{"compound": "NaLa4In2N3", "space_group": "R-3m", "method": "r2SCAN", "mean atomic volume [A^3/atom]": 23.8}
{"compound": "HfVSi", "space_group": "Pnma", "method": "PBEsol", "mean atomic volume [A^3/atom]": 15.5}
{"compound": "WCo4GeB2", "space_group": "I4/mcm", "method": "r2SCAN", "mean atomic volume [A^3/atom]": 10.9}
{"compound": "Mg2HfSn2Se8", "space_group": "P43", "method": "r2SCAN+rVV10", "mean atomic volume [A^3/atom]": 26.4}
{"compound": "dicesium sulfide (Cs2S)", "space_group": "P63/mmc", "method": "HSE06+D3", "mean atomic volume [A^3/atom]": 42.3, "experiment": "Cs2S (Pnma): volume 39.93 Å³/atom (diffraction)"}
{"compound": "Y3Si2", "space_group": "Cmmm", "method": "r2SCAN", "mean atomic volume [A^3/atom]": 24.6}
{"compound": "Mn2GaC", "space_group": "R-3m", "method": "r2SCAN", "mean atomic volume [A^3/atom]": 11.3}
{"compound": "Sc4TeS4", "space_group": "I4/m", "method": "r2SCAN", "mean atomic volume [A^3/atom]": 21.1}
{"compound": "Ni2ZnGe3", "space_group": "C2221", "method": "r2SCAN", "mean atomic volume [A^3/atom]": 14.3}
{"compound": "CsTa2Se4", "space_group": "Pmmn", "method": "r2SCAN", "mean atomic volume [A^3/atom]": 27.8}
{"compound": "TaWC2", "space_group": "R-3m", "method": "r2SCAN", "mean atomic volume [A^3/atom]": 10.7}
{"compound": "GaNb4Se9", "space_group": "P3m1", "method": "r2SCAN+rVV10", "mean atomic volume [A^3/atom]": 29.6}